rev-vdW-DF2 gives SbBN2 (space group P-3m1) (+1.5% uniaxial strain along [0001]) a unit-cell edge length a of 2.861 angstrom, a cell parameter along the c axis of 16.08 angstrom, a ρ_calc of 4.678 g/cm3, a nearest-neighbor distance averaged over all atoms of 1.843 angstrom, a shortest center-to-vertex distance in the B coordination polyhedron of 1.652 angstrom and a longest B bond length in the first coordination shell of 1.652 angstrom.
DFT-PBEsol predicts that tetragonal Sn2ZrTiO6 (space group P4mm, no. 99) has a formation energy per atom of -2.4 eV/atom.
mBJ gives triclinic In4Al2As5Sb (space group P1, no. 1) an effective mass of electrons of 0.07 m_0.
r²SCAN+D3(BJ)-ATM gives BaCaTi2O6 (space group P4/mmm) (+1.8% shear strain between [110] and [001]) an energy relative to the unstrained structure of 1.156 meV per atom and a stress in shear of 1.768 GPa.
DFT (LDA) predicts that tetragonal Ta2Nb2CN3 (space group P4/mmm, no. 123) (under 8 GPa) has a density of states within about 0.2 eV of the Fermi energy of 0.466 states/eV per atom.
r²SCAN+SOC gives a sheet of WS2 an average in-plane Young's modulus of the sheet of 148.0 N/m.
DFT-PBEsol predicts that Ag2Nb3S6Te (space group Amm2) (-3% biaxial strain in the (001) plane) has a density of states within about 0.4 eV of the Fermi energy of 0.374 states/eV per atom, an energy relative to the unstrained structure of 26.94 meV per atom and a mean in-plane stress σ∥ (positive = tensile) of -7.787 GPa.
SCAN predicts that RbAgSe (space group F-43m) has a hole effective mass (harmonic mean over directions) of 0.400 m_0.
MACE-MPA-0 (machine-learned potential) gives cubic NaLiMn4S8 (space group F-43m, no. 216) (under 10 GPa) a cell volume per atom of 16 Å^3/atom.
As measured, BaO2 (I4/mmm) has a volume of 16.33 Å³/atom (diffraction). MACE-MPA-0 (machine-learned potential) gives cubic barium peroxide (space group Fm-3m, no. 225) a cell volume per atom of 20 Å^3/atom.
Experimentally, WN (P-6m2) has a volume of 10.23 Å³/atom (diffraction). PET-OMAD-S (machine-learned potential) predicts that zinc-blende tungsten mononitride has a cell volume per atom of 12 Å^3/atom.
DFT-PBEsol predicts that cubic MnW2Si (space group Fm-3m, no. 225) (remark: not the ground state) has a wavenumber of the lowest-lying optical phonon at the Brillouin zone centre (negative if imaginary) of 148.4 cm-1.
DFT (LDA) gives AuCuNiSn (space group Pmn21) a formation energy per atom of -0.1 eV/atom.
Experiment gives WC (P-6m2) a formation enthalpy of -40.2 kJ/mol, or -0.208 eV/atom (298 K). SCAN predicts that hexagonal tungsten carbide (space group P6_3mc, no. 186) (remark: doubtful: it includes the strain energy of another functional's geometry) has a formation energy per atom of 0.5 eV/atom.
DFT-r2SCAN gives orthorhombic WAl (space group Cmmm, no. 65) (lattice fixed to that of NbAl) a theoretical VBM–CBM gap of 0.0 eV.
LAK predicts that orthorhombic ordered FeAs0.5Sb0.5 (space group Amm2, no. 38) has a net magnetization of 1.0 μB per atom.
MACE-MPA-0 (machine-learned potential) predicts that rutile SnO2 (space group P42/mnm) (+1.5% uniaxial strain along [001]) has an energy relative to the unstrained structure of 2.221 meV per atom and an applied uniaxial stress (σ > 0 for tension) of 3.777 GPa.
DFT-PBE gives cubic ordered Sn0.75Si0.25C (space group P-43m, no. 215) (ordered variant in P-42m) a cell volume per atom of 15 Å^3/atom.
Measurements on CdSe (P63mc) find a volume of 28.05 Å³/atom (diffraction). PBE+D4 gives wurtzite cadmium selenide (space group P6_3mc, no. 186) a cell volume per atom of 29 Å^3/atom.
DFT-PBEsol predicts that rhombohedral ordered Sr0.5Ca0.5O (space group R-3m, no. 166) (+1.2% [0001] uniaxial strain) has an effective mass of electrons of 0.54 m_0.
As measured, CoAl (Pm-3m) at ambient pressure has a melting point of 1630 °C, or 1903 K. DFT-r2SCAN gives B2 cobalt aluminide (space group Pm-3m, no. 221) (under 3 GPa) a density of states within about 0.2 eV of the Fermi energy of 0.335 states/eV per atom, a mean Fermi speed of 3.038 10⁵ m/s and a melting point of 2500 K.
DFT-PBE gives hexagonal silicon carbide (space group P6_3/mmc, no. 194) (remark: doubtful: it includes the strain energy of another functional's geometry) an energy relative to the R3m phase of 791.0 meV per atom.
PBE+D3 gives matlockite-type BaFI (space group P4/nmm, no. 129) (-0.8% [100] uniaxial strain) (remark: doubtful) a hole effective mass (harmonic mean over directions) of 0.949 m_0.
DFT-PBEsol gives Y2O2Te (space group I4/mmm) (remark: without LO-TO splitting) a highest optical phonon frequency at Γ of 518 cm-1.